Computed values

Q: What does r2SCAN+SOC give for Zn3Ge3P3SbAs2 (space group Cm)?
A: The N(E) within ~0.4 eV of E_F is 0.055 states/eV per atom.

Task: estimate the MACE-MPA-0 (machine-learned potential) result for Sc3PdAl3Si2 (space group P-62m) (remark: without LO-TO splitting).
Answer: ω_max(Γ) 320 cm^-1

Task: estimate the r2SCAN meta-GGA result for Na3LiB2F10 (space group C2/m) (remark: doubtful: the cell and its end members may not have kept one structure).
Answer: mixing energy relative to Li2BF5 and Na2BF5 in the I41/amd structure -1.376 meV per atom

Q: What does PBEsol+SOC give for Na2IrNi (space group R3m)?
A: The net magnetic moment μ is 0.25 μB per atom.

Task: estimate the DFT-LDA result for ordered YIn1.5Ga1.5N4 (space group P3m1) (with the lattice vectors of Sc2In3Ga3N8).
Answer: theoretical smallest direct gap 0.813 eV

Task: estimate the MACE-MPA-0 (machine-learned potential) result for BeOsPb (space group I4mm).
Answer: shear modulus (VRH average) 51.02 GPa, Young's modulus (Voigt–Reuss–Hill average) 132.2 GPa, elastic stiffness coefficient c11 229.2 GPa, elastic stiffness coefficient c12 97.17 GPa, elastic stiffness coefficient c13 48.94 GPa and elastic stiffness coefficient c33 156.5 GPa

Task: estimate the PET-MAD-S 1.6 (machine-learned potential) result for BaZnGa2Al (space group I-4m2) (uniaxially strained by +2% along [001], zero transverse strain) (remark: without LO-TO splitting).
Answer: ω_max(Γ) 248 cm^-1

Task: estimate the r2SCAN+D3(BJ) result for Sc2BiAsO6 (space group R3m).
Answer: hole effective mass (harmonic mean over directions) 1.807 m0

Q: What does GGA-PBEsol give for BeGaAlSe4 (space group I-4) (-0.8% equibiaxial strain in (001))?
A: The lowest q = 0 optical phonon frequency ν_opt (minus sign if imaginary) is 90.77 cm^-1.

Task: estimate the r2SCAN meta-GGA result for Ta2BeCo3 (space group R-3m).
Answer: enthalpy of formation -0.17 eV atom⁻¹

Task: estimate the GGA-PBEsol result for tin monophosphide (space group I4mm).
Answer: θ_D from the mean sound velocity 313.7 K

Task: estimate the PET-MAD-S 1.6 (machine-learned potential) result for Pt6Ag2B (space group Fm-3m) (remark: without LO-TO splitting).
Answer: ω_max(Γ) 570 cm^-1

Experiment gives CdTe (F-43m) at ambient pressure a band gap of 1.44 eV.
Q: What does DD-r2SCANH give for zinc-blende CdTe (space group F-43m) (at 1 GPa)?
A: The theoretical smallest direct gap is 1.746 eV.

Q: What does GGA-PBEsol give for Rh10NiPt (space group I4/mmm)?
A: The mixing energy relative to Rh5Pt and Rh5Ni in the P4/mmm structure is -4.316 meV per atom, the Poisson's ratio (Voigt–Reuss–Hill average) is 0.271, the longitudinal sound velocity v_l (polycrystalline) is 6.115 km s⁻¹, the aggregate shear-wave velocity V_S is 3.429 km s⁻¹ and the θ_D from the mean sound velocity is 478.2 K.

Task: estimate the HSE06 hybrid DFT result for ordered Sn0.125Si0.875 (space group Cm) (-1.6% equibiaxial strain in (001)).
Answer: lattice parameter a 12.86 Å, b 3.875 Å, lattice parameter c 6.893 Å, calculated density 3.089 g/cm³, mean nearest-neighbor separation 2.355 Å and shortest center-to-vertex distance in the Sn coordination polyhedron 2.508 Å

Experiment gives KNi2Se2 (I4/mmm) a volume of 20.49 Å³/atom (diffraction).
Q: What does rev-vdW-DF2 give for KNi2Se2 (space group I4/mmm)?
A: The V/N is 19.7 Å^3/atom.

Q: What does PET-OMat-S (machine-learned potential) give for RbNaMgSe2 (space group I-4m2)?
A: The elastic stiffness coefficient c44 is 1.45 GPa and the Poisson's ratio (Voigt–Reuss–Hill average) is 0.334.

Q: What does r2SCAN meta-GGA give for MgTiRhAl (space group F-43m)?
A: The effective mass of electrons is 1.38 m0.

Task: estimate the N12 result for CuGaSn (space group F-43m) (remark: without LO-TO splitting).
Answer: ω_max(Γ) 163 cm^-1

Q: What does HSE06 hybrid DFT give for Pt3Au2 (space group P-3m1) (+3% equibiaxial strain in (11-20))?
A: The N(E) within ~0.2 eV of E_F is 0.574 states/eV per atom, the E_strained − E_unstrained is 27.05 meV per atom and the direction-averaged in-plane stress σ_ip (positive for tension) is 9.002 GPa.

Q: What does GGA-PBEsol give for YNaOS (space group R-3m) (with the lattice vectors of YAgOS) (remark: without LO-TO splitting)?
A: The ω_max(Γ) is 527 cm^-1.

Q: What does r2SCAN meta-GGA give for ordered Mg1.5Zn0.5GeO4 (space group P-3m1) (with the lattice vectors of Mg3ZnSi2O8)?
A: The mean nearest-neighbor separation is 1.823 Å and the ⟨d⟩ from the Ge site to its 4 NNs is 1.753 Å.

Task: estimate the r2SCAN0 result for Al3PSb2 (space group P3m1) (4.5 GPa).
Answer: theoretical smallest direct gap 2.079 eV

Q: What does DFT-LDA give for SrIn2I4 (space group C2/m)?
A: The V/N is 38.3 Å^3/atom.

Q: What does PET-OMat-S (machine-learned potential) give for Ca2Au3Ga (space group Cm)?
A: The compression modulus is 62 GPa.

Q: What does r2SCAN meta-GGA give for WNi2 (space group P6/mmm) (remark: without LO-TO splitting)?
A: The ω_max(Γ) is 323 cm^-1.

Task: estimate the evGW@r2SCAN result for ordered In0.5Al2.5N2As (space group R3) (+0.8% equibiaxial strain in (0001)).
Answer: theoretical energy gap 2.20 eV

Task: estimate the r2SCAN meta-GGA result for HfPt2In (space group P4/mmm) (remark: without LO-TO splitting).
Answer: ω_max(Γ) 163 cm^-1

Q: What does HSE06 hybrid DFT give for Ca2La4Pd3Pt3 (space group I4/mmm)?
A: The N(E) within ~0.4 eV of E_F is 0.463 states/eV per atom and the mixing energy relative to CaLa2Pd3 and CaLa2Pt3 in the P4/mmm structure is -12.49 meV per atom.

Task: estimate the r2SCAN meta-GGA result for KRbNa2ZrS3Se (space group Cm) (remark: doubtful).
Answer: hole effective mass (harmonic mean over directions) 3.908 m0

Q: What does GGA-PBEsol give for ordered Ti2CGe0.5Sn0.5 (space group P-6m2)?
A: The elastic stiffness coefficient c33 is 298.0 GPa, the elastic stiffness coefficient c44 is 118.5 GPa, the Poisson's ratio (Voigt–Reuss–Hill average) is 0.215, the longitudinal sound velocity v_l (polycrystalline) is 7.076 km s⁻¹, the aggregate shear-wave velocity V_S is 4.264 km s⁻¹ and the θ_D from the mean sound velocity is 585.6 K.

Task: estimate the HSE06 hybrid DFT result for TiMoPtAl5 (space group Pmm2).
Answer: theoretical energy gap 0.00 eV